Formula	Symmetry	Functional	Remark	Result	measured
monoclinic C2H2BNF4	P2_1, No. 4	r²SCAN+rVV10	elastically unstable	elastic constant (C44) -1.3 GPa; elastic constant (C55) 3.5 GPa; elastic constant (C66) 18.7 GPa; elastic constant (C15) -0.1 GPa; elastic constant (C25) 0.8 GPa; elastic constant (C35) 3.7 GPa	-
monoclinic copper mercury manganese oxide (CuHgMn2O6)	C2/m, No. 12	r²SCAN+U shifted to the HSE06 gap	-	refractive index at 589 nm (along c) 2.16; refractive index at 589 nm (along b) 2.40; refractive index at 589 nm (perpendicular to the bc plane) 2.44	-
monoclinic Ti6Nb2Al intermetallic	C2/m, No. 12	r2SCAN	-	mean Bader charge (Ti) 0.50 e; mean Bader charge (Nb) -1.12 e; mean Bader charge (Al) -0.76 e	-
cubic ZrCo4Zn intermetallic	F-43m, No. 216	r2SCAN	-	interband ε2 (0.5 eV) 81; interband ε2 (0.75 eV) 71; interband ε2 (1 eV) 55; interband ε2 (1.25 eV) 36; interband ε2 (1.5 eV) 24; interband ε2 (2 eV) 23	-
tetragonal V2NiIr9 intermetallic	P4/mmm, No. 123	r2SCAN	-	states at the Fermi level 0.86 per eV per atom	-
tetragonal strontium nickel arsenide (SrNi6As2)	P4/mmm, No. 123	r2SCAN	-	bulk modulus 92 GPa	-
tetragonal VRhPtZn intermetallic	P4mm, No. 99	r2SCAN	-	colour CIELAB (L*) 83; colour CIELAB (a*) 0.00; colour CIELAB (b*) 4; colour CIELAB (C*) 4	-
tetragonal MoCr3Rh4 intermetallic	I4/mmm, No. 139	r2SCAN	-	states at the Fermi level 0.81 per eV per atom	-
monoclinic thallium vanadium chloride (TlV2Cl6)	C2/m, No. 12	r²SCAN+U+rVV10	-	nearest neighbours (V–Cl) 2.43 Å; nearest neighbours (Tl–Cl) 3.13 Å	-
La2Au3Ga6	P-62m	r2SCAN	-	states at Fermi level with spin-orbit coupling 0.48 per eV per atom	-
orthorhombic potassium barium neptunium oxide (K2BaNpO5)	Immm, No. 71	r2SCAN	-	electron density of states mass 7.1 m_e; effective density of conduction states at 300 K 4.8e+20 per cm³; distance to the next conduction band of its spin 0.01 eV; hole density of states mass 27 m_e; effective density of valence states at 300 K 3.5e+21 per cm³; distance to the next valence band of its spin 0.61 eV	-
Hf3ZnGa3	C2/m	r2SCAN	-	calculated band gap with spin-orbit coupling 0.00 eV	-
orthorhombic titanium molybdenum silicide (TiMoSi)	Pnma, No. 62	r2SCAN	metallic, and in good metals electrons carry most of the heat	bulk over shear modulus 1.80; longitudinal sound speed 7.35 km/s; transverse sound speed 4.15 km/s; mean sound speed 4.61 km/s; Debye temperature 555 K; minimum lattice thermal conductivity 1.4 W/(m K)	-
BaTi4(PO4)6	R-3	r2SCAN	-	electron density of states mass 18 m_e; effective density of conduction states at 300 K 1.9e+21 per cm³; distance to the next conduction band 0.00 eV; hole mass 16 m_e; hole density of states mass 20 m_e; effective density of valence states at 300 K 2.2e+21 per cm³	-
triclinic C14H10N2O2	P-1, No. 2	r²SCAN+rVV10	-	mean Bader basin volume (C) 9.3 Å³; mean Bader basin volume (H) 6.2 Å³; mean Bader basin volume (O) 16.7 Å³; mean Bader basin volume (N) 15.9 Å³	-
hexagonal yttrium cobalt phosphide (Y2Co12P7)	P-6, No. 174	r2SCAN	-	magnetisation 0.43 T; spin polarisation at Fermi level 76 %	saturation moment per atom = 0.1762 μB (powder, 1.4 K, pulsed-field magnetisation up to 56 T)